Formula; Symmetry; Case; experimental value; Functional; Remark; Highest Γ-point phonon frequency [cm^-1]
TiWSi; P4/nmm; in the TiVSi lattice; -; r2SCAN; without LO-TO splitting; 431
SbNS2Cl6; Immm; pressurized to 0.5 GPa; -; PET-OMat-S+D3(BJ) (machine-learned potential); without LO-TO splitting; 1498
Hf4PbSiAs6; I-42m; -; -; PET-OMat-S (machine-learned potential); without LO-TO splitting; 253
Ga2SiSe; I-42d; -; -; r2SCAN; without LO-TO splitting; 411
Y8Si5C; I-4; (001) in-plane biaxial strain of -1.2%; -; PET-OMat-S (machine-learned potential); without LO-TO splitting; 372
In4Se5S; Cm; -; -; rVV10; without LO-TO splitting; 262
InCu3S2; C2/m; -; -; r2SCAN; without LO-TO splitting; 324
Ca2Au3; P-3m1; -; -; HISS; without LO-TO splitting; 192
MgCdSeS; Pmm2; biaxially strained by -2.25% in the (001) plane, cell otherwise fixed; -; PET-OMAD-S (machine-learned potential); without LO-TO splitting; 284
InGa7Se6S2; P3m1; uniaxially strained by +1% along [11-20]; -; r2SCAN+D3(BJ); without LO-TO splitting; 327
Na2SnGeCl6; R3; -1.5% uniaxial strain along [1-100], other dimensions held; -; r2SCAN; without LO-TO splitting; 294
Pb2Sn2SeTe3; R3m; (0001) in-plane biaxial strain of -1%; -; PBEsol; without LO-TO splitting; 141
AlHfTaO6; P42nm; in the ScHfTaO6 lattice; -; r2SCAN; without LO-TO splitting; 762
zinc-blende InSb; F-43m; -1% uniaxial strain along [110]; unstrained InSb (zincblende, F-43m): highest zone-centre phonon 179.6 cm⁻¹ (300 K, polarized micro-Raman); PET-OMAD-S+D3(BJ) (machine-learned potential); without LO-TO splitting; 186
Pd9Al2Cd; P-3m1; -; -; PBEsol; without LO-TO splitting; 239
MnRuAl; P4/nmm; -; -; PET-OMat-S (machine-learned potential); without LO-TO splitting; 363